Calculations on CaMgTe$_{2}$ (space group No. 166) with DFT-r2SCAN yield an average volume per atom of 29.3 A^3/atom.
Calculations on HgCd4Se2Te3 (space group R3m) with DFT (LDA) yield an average volume per atom of 30.3 A^3/atom.
Calculations on ordered HgSe$_{0.75}$S$_{0.25}$ (space group No. 38) with DFT-HSE06 yield an average volume per atom of 30.2 A^3/atom.
Calculations on FrRb$_{2}$Br$_{3}$ (space group No. 164) with PET-MAD-S 1.6 (machine-learned potential) yield an average volume per atom of 45.1 A^3/atom.
With DFT-PBEsol, we obtain for ordered BaSe$_{0.25}$Te$_{0.75}$ (space group No. 47) ((001) biaxial strain, ε = -2.4%) an average volume per atom of 39.0 A^3/atom.
With DFT-r2SCAN, we obtain for Ti2Nb3 (space group R-3m) an average volume per atom of 17.6 A^3/atom.
Calculations on Cd$_{6}$HfO$_{8}$ (space group No. 225) with OFR2 yield an average volume per atom of 13.8 A^3/atom.
With DFT-r2SCAN, we obtain for Sc2ZrGa (space group P4/mmm) an average volume per atom of 21.3 A^3/atom.
Calculations on Ti$_{3}$C (space group No. 63) with DFT-r2SCAN yield an average volume per atom of 13.3 A^3/atom.
With MS-B86bl, we obtain for barium monosilicide (BaSi) (space group No. 63) an average volume per atom of 31.9 A^3/atom. Experiment gives it a volume of 30.97 Å³/atom (diffraction).
Calculations on NbNi$_{2}$Zn (space group No. 123) with vdW-DF-cx yield an average volume per atom of 12.7 A^3/atom.
Calculations on In$_{2}$Ga$_{4}$PAs$_{5}$ (space group No. 25) (uniaxial strain ∥ [001]: -2.4%) with DFT-r2SCAN yield an average volume per atom of 23.9 A^3/atom.